r2SCAN run on TiH3 in Fm-3m, #225 finished: V/N = 5.6 A^3/atom
r2SCAN run on CdTc2O4 in Fd-3m finished: V/N = 12.5 A^3/atom
r2SCAN run on Cs2ThF6 in Fm-3m, #225 finished: V/N = 24.2 A^3/atom
r2SCAN run on KAu4Si in Cmcm, #63 finished: V/N = 22.1 A^3/atom
r2SCAN run on KNaFeO(PO4) in P21/m, #11 finished: V/N = 15.9 A^3/atom
PBE run on GdPaO4 in I41/amd, #141 finished: V/N = 13.3 A^3/atom
r2SCAN run on BaIr in P4/mmm finished: V/N = 26.6 A^3/atom
HSEsol run on Na2TiN2 in Ibam, #72 finished: V/N = 14.3 A^3/atom
r2SCAN run on CaC2 in P3121, #152 finished: V/N = 16.4 A^3/atom [observed: CaC2 (P-1): volume = 16.32 Å³/atom (diffraction)]
r2SCAN run on LiNiAsO4 in Imma, #74 finished: V/N = 9.6 A^3/atom
r2SCAN run on Zr4NiGa in I422, #97 finished: V/N = 19.3 A^3/atom
r2SCAN run on YGe2 in I41/amd, #141 finished: V/N = 21.6 A^3/atom
r2SCAN run on LiBeH3 in P-1, #2 finished: V/N = 8.1 A^3/atom [observed: LiBeH3 (Pnma): volume = 6.30 Å³/atom (diffraction)]
r2SCAN+D4 run on WO2(TeO3) in C2 finished: V/N = 13.6 A^3/atom
r2SCAN run on NiO(OH) in R-3m, #166 finished: V/N = 8.4 A^3/atom
r2SCAN+U run on Li2CoFe3O6 in C2/m, #12 finished: V/N = 9.4 A^3/atom